First-principles data

r2SCAN gives BaAc3 in I4/mmm, no. 139 a cell volume per atom of 48.5 Å3/atom.
r2SCAN predicts that ScZrH6 in Pm-3, no. 200 has a cell volume per atom of 7.0 Å3/atom.
r2SCAN predicts that calcium nitride in Pbcn, no. 60 has a cell volume per atom of 17.4 Å3/atom.
r2SCAN predicts that SrNiAsH2 in P63/mmc, no. 194 has a cell volume per atom of 13.5 Å3/atom.
In the lab, Cs2KYF6 (Fm-3m) shows a volume of 21.06 Å³/atom (diffraction). r2SCAN+rVV10 gives Cs2KYF6 in Fm-3m a cell volume per atom of 20.5 Å3/atom.
r2SCAN gives CsHBr2 in C2/m a cell volume per atom of 32.8 Å3/atom.
r2SCAN+rVV10 gives Hf2SnN MAX phase in P63/mmc, no. 194 a cell volume per atom of 16.4 Å3/atom.
r2SCAN+rVV10 gives LuAlN2 in P3m1, no. 156 a cell volume per atom of 12.3 Å3/atom.